We ran MS2 on chalcopyrite TlAgSe₂ and found that its computed bandgap energy is 0.00 eV. Experimentally, TlAgSe2 (phase not stated) has a band gap of 0.7 eV. We ran hybrid DFT (HSE06) on Pt₈Co (I4/mmm) and found that its computed bandgap energy is 0.00 eV. We ran WC on ordered Cs₀.₄Li₀.₆I (C2/m) and found that its computed bandgap energy is 3.87 eV. We ran DFT (r2SCAN) on Li₂Ca₂SeTeF₂ (P4mm) and found that its computed bandgap energy is 2.58 eV. When Be₂MgTe₃ (Cc) is calculated with DFT (r2SCAN), the computed bandgap energy is 2.47 eV. When In₂Ag₂MgSr (P3̄m1) is calculated with HISS, the computed bandgap energy is 0.00 eV. When KRbBr₂F₂ (Cmcm) (+1.5% biaxial strain in the (100) plane) is calculated with DFT (r2SCAN), the computed bandgap energy is 2.35 eV. When Zn₂MgO₃ (Cc) is calculated with DFT (PBEsol), the computed bandgap energy is 1.45 eV. Experiment gives Zn2MgO3 (alloy, P63mc) a band gap of 3.99 eV (film, optical transmission). We ran r2SCAN+rVV10 on Sr₆S₅Te (C2/m) (on the lattice of Ba6S5Te) and found that its computed bandgap energy is 2.86 eV. When WMoSc₂Mg₂O₈ (C2/m) (-0.75% uniaxial strain along [010]) is calculated with DFT (r2SCAN) (remark: not the ground state), the computed bandgap energy is 0.85 eV. We ran hybrid DFT (HSE06) on Pb₂GeSSe₂ (I4mm) (on the lattice of Pb2SnSSe2) and found that its computed bandgap energy is 1.23 eV. When SnAl₂SrO₆ (R3) is calculated with DFT (LDA), the computed bandgap energy is 2.32 eV. We ran DFT (PBEsol) on Al₈Y₃Ba (P3m1) and found that its computed bandgap energy is 0.00 eV. When trigonal Se (P3121) is calculated with r2SCAN+D3(BJ) (remark: doubtful: it relaxed to a cell whose proportions differ from the given one's by over 8%), the computed bandgap energy is 1.13 eV. As measured, Se (P3121) has a band gap of 1.74 eV. When MoAlSi (Fdd2) is calculated with optB88-vdW, the computed bandgap energy is 0.00 eV. We ran hybrid DFT (HSE06) on SnGaMn (I4mm) (remark: not the ground state) and found that its computed bandgap energy is 0.00 eV.